According to r2SCAN, Co4RhPt3 [Pmm2] has a volume of 13 Å³ per atom. At the r2SCAN level, Mn5Fe2S8 [Aea2] shows a volume of 21 Å³ per atom. At the r2SCAN level, Ru4B5 [P63/mmc] shows a volume of 10 Å³ per atom. At the r2SCAN level, Lu2Co3NiTl2 [Pmm2] shows a volume of 18 Å³ per atom. At the r2SCAN+U level, MnAlZrO5 [P21/c] shows a volume of 10 Å³ per atom. At the r2SCAN level, CuZn2AlTe4 [I-42m] shows a volume of 28 Å³ per atom. At the r2SCAN level, CeYPaO6 [Imm2] shows a volume of 13 Å³ per atom. According to r2SCAN, TiTaN3 [C2/m] has a volume of 12 Å³ per atom. According to r2SCAN, Ba3CaGeN4 [P21/c] has a volume of 21 Å³ per atom. At the r2SCAN+rVV10 level, ordered MoTe1.5Se0.5 [P3m1] shows a volume of 24 Å³ per atom. When Bi (R-3m) is measured, the volume is 35.38 Å³/atom (diffraction). According to r2SCAN+rVV10, Bi [Cmce] has a volume of 35 Å³ per atom. At the r2SCAN level, Na2CoAlO4 [P2/m] shows a volume of 9 Å³ per atom.